Simulation summary

Task: estimate the HSE06 hybrid DFT result for Cd5STe4 [R3m, no. 160] (under uniaxial strain of +1.6% in the [1-100] direction) (remark: without LO-TO splitting).
Answer: highest zone-center phonon frequency 268 cm⁻¹

Q: What does rev-vdW-DF2 give for Heusler NbRu2Al (remark: without LO-TO splitting)?
A: The highest zone-center phonon frequency is 300 cm⁻¹.

Q: What does HSE06+D3(BJ) give for In3GaSe2S2 [R3m, no. 160] (under uniaxial strain of +3% in the [11-20] direction) (remark: without LO-TO splitting)?
A: The highest zone-center phonon frequency is 295 cm⁻¹.

Task: estimate the BLYP result for TiAuAl2 [P4/mmm, no. 123] (remark: without LO-TO splitting).
Answer: highest zone-center phonon frequency 302 cm⁻¹

Q: What does GFN1-xTB (tight binding) give for ScAl4P5 [I-4] (remark: without LO-TO splitting)?
A: The highest zone-center phonon frequency is 399 cm⁻¹.

Task: estimate the r2SCAN meta-GGA result for In3Al2P2Sb3 [R3m, no. 160] (remark: without LO-TO splitting).
Answer: highest zone-center phonon frequency 344 cm⁻¹

Task: estimate the PET-OMAD-S (machine-learned potential) result for InAlSb2 [R3m, no. 160] (under uniaxial strain of -0.8% in the [11-20] direction) (remark: without LO-TO splitting).
Answer: highest zone-center phonon frequency 312 cm⁻¹

Q: What does PET-OMat-S (machine-learned potential) give for Y2PtP [Amm2] (remark: without LO-TO splitting)?
A: The highest zone-center phonon frequency is 229 cm⁻¹.

When InP (zinc blende (B3), F-43m) is measured, the highest zone-centre phonon is 306.9 cm⁻¹ (confocal micro-Raman).
Task: estimate the Vashishta (force field) result for wurtzite InP [P63mc] (remark: without LO-TO splitting).
Answer: highest zone-center phonon frequency 358 cm⁻¹

Task: estimate the DFT (PBEsol) result for TiCrRu5Ir [Amm2, no. 38] (P = 16 GPa) (remark: without LO-TO splitting).
Answer: highest zone-center phonon frequency 278 cm⁻¹

Q: What does HSE06+D3(BJ) give for V3S2 [I4/mmm, no. 139] (P = 1.5 GPa) (remark: without LO-TO splitting)?
A: The highest zone-center phonon frequency is 443 cm⁻¹.

Task: estimate the HSE12 result for Ag3Cd [Pm-3m, no. 221] (fixed Ag3In cell) (remark: without LO-TO splitting).
Answer: highest zone-center phonon frequency 142 cm⁻¹